Calculated properties

Crystal & Space group & System & Method & Result & experimental value \\
\hline
TiCoNiAl(110) slab & No. 99 & 6.2 Å film & PET-OMat-S (machine-learned potential) & E$_{surf}$ 1.66 J m⁻² & - \\
tungsten (W) & No. 229 & - & CHGNet 0.3.0 (machine-learned potential) & volume 16.2 Å^3/atom & volume 15.85 Å³/atom (298 K, diffraction) \\
cuprous oxide (Cu$_{2}$O) & No. 224 & (111)-oriented surface, 7.5 Å film & MACE-MPA-0 (machine-learned potential) & E$_{surf}$ 0.79 J m⁻² & - \\
Mg$_{2}$PBr(11$\bar{2}$0) slab & No. 160 & 16.9 Å film & HSE06@PBE & VBM depth below vacuum 5.55 eV & - \\